WC predicts that Ni2Pt in P-3m1 (on the lattice of Ir2Pt) has a DOS near EF (about ±0.2 eV) of 1.868 states/eV per atom, an average Fermi velocity of 2.420 10⁵ m/s, a spin polarization near the Fermi level of -77.49 % and a highest spin moment of any atom of 0.819 μB.

PBEsol+SOC predicts that gold in Cmcm, orthorhombic has a B0 of 180 GPa. In the lab, Au (Fm-3m) shows a bulk modulus of 173 GPa.

DFT (PBEsol) predicts that Hf3Pd in Pm-3n, cubic has a DOS near EF (about ±0.2 eV) of 1.160 states/eV per atom, a G_VRH of 37.39 GPa, an E_VRH of 103.0 GPa, a C11 of 233.8 GPa, a C12 of 92.40 GPa and a C44 of 23.70 GPa.

PET-MAD-S 1.6 (machine-learned potential) predicts that Nb16AgAu in C2/m, monoclinic has a wavenumber of the lowest-lying optical phonon at the Brillouin zone centre (negative if imaginary) of 54.57 cm⁻¹.